When Zn2BaAs2 (Pnma) is measured, the volume is 23.19 Å³/atom (diffraction).
Q: What does DFT-PBEsol give for beta-Zn2BaAs2?
A: The mean atomic volume is 22.2 Å^3/atom.

As measured, Sc2Te3 (Fddd) has a volume of 29.41 Å³/atom (298 K, diffraction).
Q: What does DFT (LDA) give for Sc2Te3 [R-3m]?
A: The mean atomic volume is 27.4 Å^3/atom.

In experiments on GaInO3 (P63/mmc), the volume is 11.42 Å³/atom (diffraction).
Q: What does SevenNet-l3i5+D3(BJ) (machine-learned potential) give for GaInO3 [R3c]?
A: The mean atomic volume is 11.3 Å^3/atom.

Task: estimate the DFT-PBE result for ZnSiPAs [R3m].
Answer: mean atomic volume 21.2 Å^3/atom

In the lab, Ge2N2O (Cmc21) shows a volume of 13.68 Å³/atom (diffraction).
Task: estimate the DFT-PBE result for Ge2N2O [Cmc2_1].
Answer: mean atomic volume 14.4 Å^3/atom

Task: estimate the DFT-PBE result for ZnHgSe2 [R3m].
Answer: mean atomic volume 27.0 Å^3/atom

Measurements on Ge (Fd-3m) find a volume of 22.63 Å³/atom (diffraction).
Q: What does DFT-PBEsol give for hexagonal-diamond Ge?
A: The mean atomic volume is 22.9 Å^3/atom.

Q: What does DFT-PBEsol give for Al3In2ScN6 [P31m]?
A: The mean atomic volume is 12.7 Å^3/atom.

Experimentally, Ga2O3 (C2/m) has a volume of 10.44 Å³/atom (273 K, diffraction).
Task: estimate the SevenNet-l3i5 (machine-learned potential) result for β-Ga2O3 [C2/m].
Answer: mean atomic volume 11.0 Å^3/atom

Q: What does RPBE give for Y2CaTe2Se2 [P2/m]?
A: The mean atomic volume is 33.2 Å^3/atom.

Q: What does MACE-MPA-0 (machine-learned potential) give for Al3CoTaTi [Amm2]?
A: The mean atomic volume is 14.9 Å^3/atom.

Task: estimate the DFT-PBE result for GeSi4 [C2/m].
Answer: mean atomic volume 21.1 Å^3/atom